Simulation summary

Crystal & Space group & System & Functional & Remark & Result & measured \\
\hline
AgCrP2S6 & P2/c & - & HSE06 hybrid DFT & not the ground state & calculated widest band gap in the vicinity of the Fermi level 2.053 eV; calculated occupied-unoccupied gap 2.053 eV; highest spin magnetic moment among all atomic sites 2.978 μ_B & optical gap = 1.32 eV (300 K, absorption onset from transmission and reflection) \\
tetragonal Ba3LaAg4 & P4/mmm & (110)-oriented surface, 11.1 Å film & r2SCAN meta-GGA & doubtful & near-Fermi-level density of states (DOS, window half-width ≈ 0.2 eV) 0.978 states/eV per atom & - \\
monoclinic Ba2SnPbOs2O12 & C2 & - & r2SCAN meta-GGA & - & calculated bandgap 0.00 eV & - \\
trigonal Ge3SeTe2 & P3m1 & (11-20)-oriented surface, 10.2 Å film & LAK & - & conduction band minimum below the vacuum level 4.01 eV & - \\
rhombohedral Au2Sn3 & R-3c & (10-11)-oriented surface, 11.7 Å film & DFT-LDA & - & near-Fermi-level density of states (DOS, window half-width ≈ 0.2 eV) 0.468 states/eV per atom & - \\
CuTa2O6 & Imm2 & Ag substituting for Cu, 1 in 4 & DFT (PBEsol) & - & cell spin magnetic moment 2 μ_B; highest spin magnetic moment among all atomic sites 0.535 μ_B & - \\
tetragonal ordered Hf0.5Zr0.5O2 & I41md & Sb dopant on a Hf site (Sb(Hf)), 1 in 4 & SCAN+rVV10 & - & cell spin magnetic moment 1 μ_B; highest spin magnetic moment among all atomic sites 0.280 μ_B & - \\
tetragonal Cr5Al & P4/mmm & (110)-oriented surface, 6.1 Å film & MACE-MPA-0 (machine-learned potential) & - & surface energy per unit area 2.54 J/m² & - \\
rhombohedral ordered Rb0.5K0.5ClF6 & R-3 & - & mBEEF & doubtful: it includes the strain energy of another functional's geometry & excess enthalpy over a mechanical mixture of R-3 KClF6 and R-3 RbClF6 1.062 meV atom⁻¹ & - \\
monoclinic NbWAl6 & C2/m & (010)-oriented surface, 3.9 Å film & AM05 & doubtful: it includes the strain energy of another functional's geometry & surface energy per unit area 2.25 J/m² & - \\
Sc2V3O8 & C2/m & (100) surface, 9.9 Å film & r²SCAN+rVV10 & - & ionization energy 1.71 eV & - \\
monoclinic ordered Hf0.75Ti0.25S0.5Se1.5 & C2 & 2D sheet, 1 layer & TASK & - & ionization energy 5.97 eV & - \\
orthorhombic Sr2Cu3O5 & Cmmm & In dopant on a Cu site (In(Cu)) (site 1 of 2), 1 in 12 & r2SCAN meta-GGA & - & a-axis lattice constant 3.948 Å; lattice parameter b 19.67 Å; unit cell dimension c 3.456 Å; average nearest-neighbor distance at the 4-coordinate dopant site 2.067 Å; ΔV_atom/V_atom 2.072 % & - \\
zinc gallium oxide spinel & - & Ti dopant on a Zn site (Ti(Zn)), 12.5% Ti & r2SCAN meta-GGA & doubtful: the moment doesn't fit the electron count, so bands are partly filled on this k-mesh & cell spin magnetic moment 1.484 μ_B; highest spin magnetic moment among all atomic sites 1.101 μ_B & - \\
In2SeS & Pmn21 & - & DFT-LDA & - & calculated Eg^dir 0.486 eV & - \\
orthorhombic ordered CaGa0.5Al0.5 & Cmcm & neutral Ga-on-Al antisite defect (Ga(Al)), 32-atom cell & r²SCAN+D4 & - & near-Fermi-level density of states (DOS, window half-width ≈ 0.4 eV) 0.553 states/eV per atom & - \\